At the DFT (PBEsol) level, wurtzite aluminium arsenide in P6_3mc (-3% (0001) biaxial strain) shows an out-of-plane strain ε⊥ for the (0001) orientation of 1.572 %.

At the DFT (PBE) level, InGaPBi in Cm shows a volume of 29.9 Å³/atom.

At the DFT (PBEsol) level, In3NAsSb in P3m1 (+1.6% biaxial strain in the (0001) plane, other dimensions held) shows a mean NN distance of 2.463 Å, a shortest center-to-vertex distance in the Sb coordination polyhedron of 2.744 Å and a d_max from Sb to its first coordination shell of 2.919 Å.

At the DFT (PBE) level, Cs2Zn3GeAs4 in C222 (keeping the Rb2Zn3GeAs4 lattice) shows an average DOS within approximately ±0.2 eV of the Fermi level of 0.120 states/eV per atom.

According to GFN1-xTB (tight binding), Ge7Sn5 in R3 has a volume of 27.0 Å³/atom.

At the GFN1-xTB (tight binding) level, rock-salt silver(I) bromide in Fm-3m (+0.5% (111) biaxial strain) (remark: without LO-TO splitting) shows a highest optical phonon frequency at Γ of 65 cm-1. In experiments on unstrained AgBr (Fm-3m), the highest zone-centre phonon is 85 cm⁻¹ (25 K, far-infrared reflection).

According to DFT (PBEsol), ordered Ge0.1Si0.9 in I-4 has a volume of 20.3 Å³/atom.

At the r²SCAN+D3(BJ) level, ordered NbW0.5Mo0.5Se4 in Pmm2 (uniaxial strain ε = -2.25% along [001]) shows a volume of 20.9 Å³/atom.

At the MACE-MPA-0 (machine-learned potential) level, ordered Ga0.5Al1.5O3 in R3 (uniaxial strain ε = -1% along [0001]) shows a volume of 9.0 Å³/atom.

At the SCAN level, LuAuGe in P6_3mc (uniaxial strain ε = +1% along [0001]) shows a strain energy of 0.614 meV atom⁻¹ and an applied uniaxial stress (σ > 0 for tension) of 1.043 GPa.

At the DFT (PBE) level, ordered ZnSn0.5Ge0.5O3 in R3 (+1.5% equibiaxial strain in (0001), other strain components zero) (remark: doubtful) shows a harmonic mean of the directional hole effective masses of 2.833 m_e.

At the DFT (PBE) level, ZrTi2Si2Ge in Cmmm (uniaxial strain ε = -0.75% along [100]) shows a d_max from Si to its first coordination shell of 3.059 Å and a ⟨ε⊥⟩ of 0.275 %.